Computed values

- cubic CdS in F-43m, cubic, +1.5% uniaxial strain along [111], other dimensions held: revPBE+D3 (remark: without LO-TO splitting) highest phonon wavenumber at q = 0 (without LO–TO splitting) 242 cm⁻¹ [observed: CdS (F-43m): highest zone-centre phonon 246 cm⁻¹ (film, 4.1 nm, 100 K, in situ resonant Raman)]
- PbF4 in I4/mmm, on the lattice of SnF4: PBE+D3(BJ) (remark: doubtful; without LO-TO splitting) highest phonon wavenumber at q = 0 (without LO–TO splitting) 610 cm⁻¹
- TiAl in P-6m2, +2% biaxial strain in the (0001) plane: PBEsol (remark: without LO-TO splitting) highest phonon wavenumber at q = 0 (without LO–TO splitting) 345 cm⁻¹
- α-Zr in P6_3/mmc, hexagonal, +2% uniaxial strain along [11-20]: PBE (remark: without LO-TO splitting) highest phonon wavenumber at q = 0 (without LO–TO splitting) 148 cm⁻¹